DFT results

Q: What does PBE give for InAlPAs [Pmm2] (on the lattice of InAlPSb)?
A: The isotropic shear modulus μ (Hill approximation) is 31.69 GPa, the E_Hill is 73.58 GPa, the Poisson's ratio from the Hill-averaged bulk and shear moduli is 0.161, the polycrystalline longitudinal elastic wave velocity v_l is 4.606 km/s and the speed of sound (shear waves, polycrystal) is 2.928 km/s.

Q: What does SevenNet-0 (machine-learned potential) give for B₄AlNAs₄ [R3m]?
A: The isotropic shear modulus μ (Hill approximation) is 57.81 GPa, the E_Hill is 151.4 GPa, the second-order elastic constant C11 is 233.8 GPa, the second-order elastic constant C12 is 97.23 GPa, the second-order elastic constant C13 is 78.77 GPa and the second-order elastic constant C33 is 218.7 GPa.

Q: What does PBEsol give for Ga6P2AsSb3 [Pmm2] (on the lattice of In6P2AsSb3)?
A: The isotropic shear modulus μ (Hill approximation) is 25.44 GPa, the E_Hill is 52.68 GPa, the Poisson's ratio from the Hill-averaged bulk and shear moduli is 0.035, the polycrystalline longitudinal elastic wave velocity v_l is 3.542 km/s, the speed of sound (shear waves, polycrystal) is 2.459 km/s and the Debye temperature from elastic constants is 255.4 K.

Q: What does MACE-MPA-0 (machine-learned potential) give for GaB5P6 [Cm]?
A: The isotropic shear modulus μ (Hill approximation) is 73.87 GPa and the E_Hill is 186.0 GPa.

Q: What does GFN1-xTB (tight binding) give for ordered Sn₀.₅Ge₀.₂₅Si₀.₂₅ [R3m]?
A: The isotropic shear modulus μ (Hill approximation) is 14.17 GPa, the E_Hill is 38.78 GPa, the second-order elastic constant C11 is 63.39 GPa, the second-order elastic constant C12 is 43.65 GPa, the second-order elastic constant C13 is 34.51 GPa and the second-order elastic constant C33 is 93.99 GPa.

Task: estimate the PET-OMat-S (machine-learned potential) result for L12 NiPt3 [Pm-3m].
Answer: isotropic shear modulus μ (Hill approximation) 74.72 GPa, E_Hill 201.7 GPa, second-order elastic constant C11 295.4 GPa, second-order elastic constant C12 188.0 GPa, second-order elastic constant C44 93.19 GPa and Poisson's ratio from the Hill-averaged bulk and shear moduli 0.350

Task: estimate the MACE-MPA-0 (machine-learned potential) result for MgIn2SnO6 [P-6m2].
Answer: isotropic shear modulus μ (Hill approximation) 29.52 GPa, E_Hill 82.69 GPa, second-order elastic constant C11 195.2 GPa, second-order elastic constant C12 171.9 GPa, second-order elastic constant C13 95.15 GPa and second-order elastic constant C33 166.5 GPa

Q: What does MACE-MPA-0 (machine-learned potential) give for wurtzite MgTe [P6₃mc]?
A: The isotropic shear modulus μ (Hill approximation) is 12.13 GPa, the E_Hill is 32.57 GPa, the second-order elastic constant C11 is 50.29 GPa, the second-order elastic constant C12 is 27.96 GPa, the second-order elastic constant C13 is 22.55 GPa and the second-order elastic constant C33 is 63.88 GPa.

Q: What does LDA give for gamma-GeTe (remark: doubtful: this method may have relaxed the cell to another structure than the given one)?
A: The isotropic shear modulus μ (Hill approximation) is 45.74 GPa and the E_Hill is 106.5 GPa.
Measurements on GeTe (R3m) find a shear modulus of 23.4 GPa (ultrasonic pulse-echo time of flight) and a Young's modulus of 50.9 GPa (resonant ultrasound spectroscopy at room temperature).

Q: What does MACE-MPA-0 (machine-learned potential) give for LaYTi₂O₆ [P3̄m1]?
A: The isotropic shear modulus μ (Hill approximation) is 45.78 GPa, the E_Hill is 124.4 GPa, the second-order elastic constant C11 is 180.3 GPa, the second-order elastic constant C12 is 116.2 GPa, the second-order elastic constant C13 is 127.6 GPa and the second-order elastic constant C33 is 236.1 GPa.

Task: estimate the MACE-MPA-0 (machine-learned potential) result for BaAl₂HfO₆ [P4/mmm].
Answer: isotropic shear modulus μ (Hill approximation) 89.82 GPa, E_Hill 231.0 GPa, second-order elastic constant C11 274.1 GPa, second-order elastic constant C12 174.1 GPa, second-order elastic constant C13 106.7 GPa and second-order elastic constant C33 298.3 GPa

Q: What does GFN1-xTB (tight binding) give for In₂Al₂GaP₅ [C2]?
A: The isotropic shear modulus μ (Hill approximation) is 32.70 GPa and the E_Hill is 85.00 GPa.